DFT results

Au₂In₃Sn (space group P4̄m2) by PET-OMat-S (machine-learned potential) → second-order elastic constant C44 16.20 GPa, Poisson's ratio from the Hill-averaged bulk and shear moduli 0.349, polycrystalline longitudinal elastic wave velocity vl 2.641 km/s, vt (polycrystal) 1.272 km/s, Debye characteristic temperature from elastic data 145.3 K
LaTi₂Ge₄ (space group I4/mmm) by DFT-HSE06 → mean density of states in a window of roughly ±0.2 eV centred on EF 0.314 states/eV per atom
Zr4AlSiN2 (space group P-6m2) by DFT-PBEsol → mean density of states in a window of roughly ±0.2 eV centred on EF 0.392 states/eV per atom, Hill shear modulus 97.50 GPa, E_Hill 243.7 GPa, second-order elastic constant C11 270.2 GPa, second-order elastic constant C12 89.57 GPa, second-order elastic constant C13 118.5 GPa
Ce₄Mn₄SiGe₃ (space group I4mm), at 15 GPa by MACE-MPA-0 (machine-learned potential) → V/N 16.7 A^3/atom
Mo₄InB₂P (space group P6̄m2) by BEEF-vdW → mean density of states in a window of roughly ±0.2 eV centred on EF 0.498 states/eV per atom
CaNi₂Al (space group R3̄m) by DFT-r2SCAN → mean density of states in a window of roughly ±0.2 eV centred on EF 0.587 states/eV per atom, Fermi-surface average of vF 4.635 10⁵ m/s, ħω_p (directional average) 5.277 eV, unscreened plasma energy in the basal plane 6.174 eV, free-carrier plasma energy in the c direction 2.704 eV, orientation-averaged ρλ product 10.48 10⁻¹⁶ Ω m²
HfTiIr₄Zn₂ (space group P4/mmm) by DFT-PBEsol (remark: without LO-TO splitting) → highest optical phonon frequency at Γ 293 cm⁻¹
IrGe₂ (space group Pnnm) by DFT-PBEsol → lowest ω_opt(Γ) (< 0 if imaginary) 56.56 cm⁻¹
Ga₂AlP₂As (space group Imm2), (010) plane strained biaxially by +2% by GFN1-xTB (tight binding) → V/N 23.0 A^3/atom
InB₄P₃As₂ (space group Imm2) by DFT-PBEsol → mean density of states in a window of roughly ±0.2 eV centred on EF 0.043 states/eV per atom
Co₃PtN (space group Pm3̄m), +2% (001) biaxial strain, out-of-plane dimension fixed by vdW-DF-cx → mean density of states in a window of roughly ±0.2 eV centred on EF 1.125 states/eV per atom, spin polarisation of the electronic states near the Fermi level -70.49 %, highest spin moment of any atom 1.558 μ_B
Ca₂HfZrSb₄ (space group P2/m) by DFT-r2SCAN → V/N 28.1 A^3/atom
stishovite (silicon dioxide) (space group P4₂/mnm), uniaxial strain ε = -2% along [100] by DFT-HSE06 → calculated minimum direct band gap 7.782 eV; vs lab value: unstrained SiO2 (P42/mnm): optical gap 8.75 eV (single crystal, 290 K, optical absorption threshold)
MgNi₂Al (space group P4/mmm) by MACE-MPA-0 (machine-learned potential) → Hill shear modulus 52.24 GPa, E_Hill 135.6 GPa, second-order elastic constant C11 152.4 GPa, second-order elastic constant C12 91.94 GPa, second-order elastic constant C13 96.54 GPa, second-order elastic constant C33 134.8 GPa
AgGa₂S₃I (space group Cm) by DFT-PBEsol → E_form -0.58 eV per atom
Sn₄SSeTe₂ (space group R3̄m) by PBEsol+SOC (remark: doubtful: the gap is so narrow that the bands may be crossed or inverted) → calculated bandgap 0.12 eV
ScCu₂YO₄ (space group P3̄m1) by DFT (LDA) → average electron effective mass 0.85 m_0
Zn₂Al₂O₅ (space group Ima2) by r2SCAN+D3(BJ) → E_form -2.48 eV per atom
RbScF₂Br₂ (space group P4/mmm) by DFT-HSE06 → calculated bandgap 5.06 eV
SrCaNCl (space group R3̄m) by PET-OMAD-S+D3(BJ) (machine-learned potential) → B0 63 GPa
Ir₅RhSi₄ (space group C2/m), (001) plane strained biaxially by +1.2% by optB88-vdW → calculated bandgap 0.00 eV
Lu4PdPt3P4 (space group Fmm2) by DFT-PBEsol → polycrystalline longitudinal elastic wave velocity vl 4.145 km/s, vt (polycrystal) 2.020 km/s, Debye characteristic temperature from elastic data 259.3 K
Lu₂InSn₃O₆ (space group C2/m), (010) plane strained biaxially by -3% by N12 → V/N 15.7 A^3/atom
δ-Pd₂Al₃, (112̄0) plane strained biaxially by -1% by DFT-PBEsol → V/N 15.6 A^3/atom